Computed values

Task: estimate the HSE06 result for NaDyF4 (No. 62) (remark: 4f levels left out).
Answer: calculated E_g 9.73 eV

Q: What does r2SCAN+rVV10 give for W3O6(P2O7) (Pnma)?
A: The magnetization M is 0.04 Bohr magnetons per atom.

Q: What does r2SCAN give for Hf2Ti3GeO12 (No. 2) (temperature: 300)?
A: The κ_L along the highest-κ direction at 300 K (r2SCAN, BTE) is 3.61 W/m·K, the directionally averaged lattice thermal conductivity κ_l at 300 K for a monoisotopic composition (Peierls–Boltzmann equation, r2SCAN) is 2.79 W/m·K, the four-phonon (4ph) share of scattering among the phonons responsible for heat transport at 300 K from the Peierls–Boltzmann equation in r2SCAN is 7.0 %, the r2SCAN BTE mean free path Λ_50 at 50% thermal conductivity accumulation at 300 K is 9.9 nm, the aa component of the lattice thermal conductivity tensor at 300 K (BTE with r2SCAN force constants) is 2.29 W/m·K and the lattice thermal conductivity along the b axis at 300 K (BTE, r2SCAN) is 3.60 W/m·K.

Task: estimate the r2SCAN+rVV10 result for LiMo2O6 (No. 146).
Answer: spin polarization P of the electric current (P < 0 for minority spin) 0.00 %, square root of the Fermi-surface average of v_F² 5.89 10⁵ m/s, smallest unscreened plasma frequency for any polarisation direction 3.93 eV, ρ_0λ 17.5 10⁻¹⁶ Ω m², best-axis resistivity scaling figure of merit ρ_0 × λ 15.8 10⁻¹⁶ Ω m² and resistivity–mean free path product along the least favorable axis 18.5 10⁻¹⁶ Ω m²

Q: What does r2SCAN give for HfP2O7 (No. 14)?
A: The volumetric mass density is 4.10 g/cm3 and the crystal binding energy relative to isolated atoms is 6.17 eV/atom.
Experiment gives HfP2O7 (Pa-3) a density of 4.278 g/cm³ (X-ray).

Task: estimate the r2SCAN+rVV10 result for Cs8HgTl4In6 (No. 161).
Answer: volumetric mass density 5.39 g/cm3, ΔE vs. competing phases 35 meV atom⁻¹ and crystal binding energy relative to isolated atoms 1.95 eV/atom

Q: What does the Bethe-Salpeter equation (on r2SCAN's bands) give for Rb5Li8Mg6H8F17 (No. 38)?
A: The Bethe-Salpeter binding energy E_b of the first singlet exciton is 1.134 eV, the singlet–triplet exchange splitting of the lowest exciton is 1386.7 meV, the oscillator strength f of the lowest-energy bright exciton, maximized over light polarization is 18.0 per nm³, the first bright exciton's total oscillator strength is 5.99 per nm³, the energy difference ΔE between the first non-dark singlet state and the lowest singlet state is 0.000 meV and the energy offset ΔE of the lowest optically bright exciton from the lowest singlet state is 0.000 meV.

Task: estimate the linear response in r2SCAN result for Au2In3 (No. 194).
Answer: EPC constant λ 0.49

Q: What does r2SCAN give for a D03 Fe3Ni(211) slab?
A: The surface formation energy is 2.55 J m-2.

Task: estimate the HSE06 result for MgS (No. 216).
Answer: calculated E_g^dir 4.55 eV

Task: estimate the r2SCAN result for BiVO4 (No. 160).
Answer: volume 15.4 A^3/atom
In experiments on BiVO4 (Pbcn), the volume is 13.51 Å³/atom (diffraction).

Task: estimate the r2SCAN result for Ti2TaVC4 (No. 166) (spin-paired calculation).
Answer: enthalpy of formation -0.82 eV/atom

Task: estimate the r2SCAN+rVV10 result for K11Bi5O12 (No. 8).
Answer: magnetization M 0.00 Bohr magnetons per atom

Q: What does SCAN give for LaIr2B2 (No. 70)?
A: The volumetric mass density is 11.98 g/cm3 and the density of states at the Fermi level is 0.39 per eV per atom.

Task: estimate the BSE on r2SCAN result for PF3 (No. 220) (element: P).
Answer: BSE depth of the lowest-energy P K-edge XAS peak below the CBM 6.9 eV and X-ray linear dichroism (XLD) at the phosphorus K edge 0.00 Mb

Q: What does r2SCAN give for HfNb4N (P4/nmm)?
A: The magnetization M is 0.00 Bohr magnetons per atom.

Q: What does r2SCAN+rVV10 give for TiP2O7 (Pc)?
A: The magnetization M is 0.00 Bohr magnetons per atom.

Task: estimate the r2SCAN result for Ba3AgBi4O12 (No. 229).
Answer: volumetric mass density 8.01 g/cm3, ΔE vs. competing phases 51 meV atom⁻¹, crystal binding energy relative to isolated atoms 4.24 eV/atom and density of states at the Fermi level 0.10 per eV per atom

Task: estimate the r2SCAN+U result for Ni4O3(O2) (No. 166).
Answer: volume 9.2 A^3/atom

Task: estimate the r2SCAN+U+rVV10 result for Ni2TiO4 (No. 227).
Answer: volumetric mass density 5.27 g/cm3 and ΔE vs. competing phases 11 meV atom⁻¹

Q: What does HSE06 give for LuOSe (No. 12)?
A: The calculated E_g is 2.18 eV.

Task: estimate the PBEsol result for Os8Al4Ge3Si6 (No. 9).
Answer: volumetric mass density 11.20 g/cm3 and ΔE vs. competing phases 14 meV atom⁻¹

Task: estimate the r2SCAN+rVV10 result for a MgBeTe2(001) slab (No. 122).
Answer: surface formation energy 0.67 J m-2

Task: estimate the HSE06 result for GeO2 (P2/m) (temperature: 300).
Answer: largest principal value of the lattice thermal conductivity tensor at 300 K (HSE06, phonon BTE) 43.73 W/m·K, Tr(κ_L)/3 of the isotope-pure crystal at 300 K from the phonon Boltzmann equation with HSE06 27.35 W/m·K, relative contribution of four-phonon processes to the scattering of heat-carrying modes at 300 K, from the Boltzmann transport equation with HSE06 2.2 %, Λ_50 at 300 K (phonon BTE, HSE06) 71.0 nm, lattice thermal conductivity along the a axis at 300 K from the Boltzmann transport equation with HSE06 16.02 W/m·K and b-axis lattice thermal conductivity at 300 K (HSE06, phonon BTE) 43.73 W/m·K
Experimentally, GeO2 (P42/mnm) has a thermal conductivity of 52.9 W/(m K) (film, 1100 nm, along c, 300 K, time-domain thermoreflectance).